First-principles data

Task: estimate the PBE result for orthorhombic Ru5Si3 (Pbam, no. 55) (-2.4% [001] uniaxial strain).
Answer: N(E) within ~0.4 eV of E_F 0.696 states/eV per atom

Task: estimate the PBE result for alpha-HScO2 (Pnma).
Answer: mass density 3.206 g/cm³, average nearest-neighbour interatomic distance 1.464 Å, unit-cell edge length a 10.37 Å, b-axis lattice constant 3.234 Å, c-axis length 4.819 Å and Sc-site bond length averaged over the 6 nearest neighbours 2.142 Å
When HScO2 (orthorhombic, Cmcm) is measured, the density is 3020 kg/m³.

Q: What does HSE06@PBE give for orthorhombic ordered Li4Ba0.5Sr0.5B2O6 (Cmmm, no. 65)?
A: The computed lowest direct bandgap is 5.734 eV.

Q: What does r2SCAN give for orthorhombic TeSeO6 (Pmma, no. 51)?
A: The computed E_g is 0.0 eV.

Q: What does Stillinger-Weber (force field) give for trigonal Zn5HgS3Te3 (P3m1, no. 156) (remark: without LO-TO splitting)?
A: The highest-frequency Γ mode without LO–TO splitting is 413 cm^-1.

Task: estimate the PET-OMAD-S (machine-learned potential) result for Cd3ZnSe3Te (P3m1).
Answer: B_0 50 GPa

Task: estimate the r²SCAN+rVV10 result for trigonal MgCdHgSe3 (P3m1, no. 156).
Answer: elastic modulus C33 80.40 GPa, elastic modulus C44 12.47 GPa, ν_H 0.373, longitudinal sound speed in the polycrystalline material 3.544 km s⁻¹, shear sound speed (polycrystalline) 1.595 km s⁻¹ and Debye temperature Θ_D from the average sound velocity 176.6 K

Task: estimate the PBEsol result for trigonal Zn3SSeTe (P3m1, no. 156) (biaxially strained by -1% in the (0001) plane).
Answer: mean atomic volume 23 Å³ per atom

Task: estimate the PBE result for trigonal tin(IV) oxide (P3_121, no. 152).
Answer: E_form -1.3 eV/atom
As measured, SnO2 (rutile, P42/mnm) has a formation enthalpy of -138.8 kcal/mol, or -2.006 eV/atom.

Task: estimate the PBEsol result for orthorhombic silicon(IV) oxide (Pna2_1, no. 33) (+3.6% [010] uniaxial strain, lateral dimensions fixed).
Answer: average nearest-neighbour interatomic distance 1.619 Å, distance from oxygen to the closest atom in its first coordination shell 1.619 Å and d_max from O to its first coordination shell 1.620 Å

Task: estimate the PBE result for AuCu3-type LaPd3.
Answer: mass density 10.05 g/cm³, average nearest-neighbour interatomic distance 2.991 Å, unit-cell edge length a 4.230 Å and La-site bond length averaged over the 12 nearest neighbours 2.991 Å
As measured, it has a = 4.225 Å (diffraction).

Q: What does r2SCAN give for orthorhombic Ag2MnOF4 (Cmcm, no. 63)?
A: The maximum spin magnetic moment on a single atom is 4.340 μ_B.

Task: estimate the r2SCAN result for rock-salt silver monobromide (Fm-3m, no. 225) (starting from the halite prototype).
Answer: unit-cell edge length a 5.785 Å, mass density 6.443 g/cm³, average nearest-neighbour interatomic distance 2.892 Å and min. NN distance for Ag 2.892 Å
In experiments on AgBr (Fm-3m), a = 5.775 Å and the density is 6.47 g/cm³ (single crystal, 293 K).

Task: estimate the SevenNet-l3i5+D3(BJ) (machine-learned potential) result for rhombohedral PbAl2ZrO6 (R32, no. 155).
Answer: E_form -2.6 eV/atom

Task: estimate the PBEsol result for tetragonal CoCuAl2 (P4mm, no. 99).
Answer: mean atomic volume 13 Å³ per atom

Q: What does PET-OMat-S (machine-learned potential) give for tetragonal InYAl2N4 (P-42m, no. 111)?
A: The B_0 is 145 GPa.

Task: estimate the SevenNet-0 (machine-learned potential) result for TaW3Mo3 (Cm).
Answer: lowest q = 0 optical phonon frequency ν_opt (minus sign if imaginary) 55.55 cm^-1

Task: estimate the PBE result for orthorhombic TiW (Cmmm, no. 65) (shear strain of +2.4% between the [010] and [100] directions).
Answer: N(E) within ~0.2 eV of E_F 1.409 states/eV per atom, average electron speed at the Fermi level 3.976 10⁵ m/s, strain energy 2.311 meV per atom and τ 1.849 GPa

Q: What does PBE+U give for K2Mn2Ta4O13 (C2/m)?
A: The E_form is -3.0 eV/atom.

Q: What does SevenNet-l3i5 (machine-learned potential) give for trigonal Ga5BAs6 (P3m1, no. 156) (biaxially strained by -1.5% in the (10-10) plane)?
A: The strain energy is 3.325 meV per atom and the average in-plane stress (tensile positive) is -1.608 GPa.

Task: estimate the PET-OMat-S (machine-learned potential) result for orthorhombic CuCoPtNi (Pmmm, no. 47).
Answer: E_form 0.0 eV/atom

Task: estimate the SCAN result for orthorhombic CsGaOSe (Pmm2, no. 25).
Answer: mean atomic volume 25 Å³ per atom

Q: What does PBEsol give for alpha-caustic soda (starting from the Cmcm structure)?
A: The computed lowest direct bandgap is 2.986 eV.

Task: estimate the r2SCAN result for rock-salt indium mononitride (Fm-3m, no. 225) (-0.75% [001] uniaxial strain).
Answer: strain energy 0.537 meV per atom and axial stress under uniaxial loading (tensile positive) -1.618 GPa

Q: What does PET-MAD-S 1.6 (machine-learned potential) give for Li2CuBi (Fm-3m) (at 16 GPa)?
A: The lowest q = 0 optical phonon frequency ν_opt (minus sign if imaginary) is 91.83 cm^-1.

Q: What does MS2 give for trigonal Ga3N2Sb (P3m1, no. 156) (biaxially strained by +0.75% in the (0001) plane) (remark: doubtful: the k-mesh, or the interpolation on it, may be too coarse)?
A: The N(E) within ~0.2 eV of E_F is 0.183 states/eV per atom.

Task: estimate the LDA+SOC result for Nb2CAs MAX phase (biaxially strained by -1.2% in the (0001) plane).
Answer: N(E) within ~0.2 eV of E_F 0.379 states/eV per atom

Q: What does r2SCAN give for a freestanding sheet of NbWReS6 (remark: doubtful)?
A: The hole effective mass m_h* harmonically averaged over directions is 6.471 mₑ.

Q: What does PBEsol give for a freestanding sheet of NaGaSSe (lattice parameters set to InGaSSe values)?
A: The computed E_g is 0.0 eV.

Q: What does PBEsol give for Ru2PtCuAl2 (P-4m2)?
A: The mass density is 8.859 g/cm³, the average nearest-neighbour interatomic distance is 2.465 Å, the unit-cell edge length a is 4.160 Å, the c-axis length is 5.575 Å and the Ru-site bond length averaged over the 10 nearest neighbours is 2.737 Å.

Task: estimate the PBE+D3(BJ) result for monoclinic ordered W0.5Mo0.5S0.5Se1.5 (Cm, no. 8) (shear strain of +5.4% between the [010] and [100] directions) (remark: doubtful: the k-points may have missed a band edge, or a crossing of bands).
Answer: computed E_g 0.8 eV

Task: estimate the PET-OMAD-S (machine-learned potential) result for a freestanding sheet of carbon (+2% in-plane uniaxial strain perpendicular to the shortest lattice vector) (remark: without LO-TO splitting).
Answer: highest-frequency Γ mode without LO–TO splitting 1542 cm^-1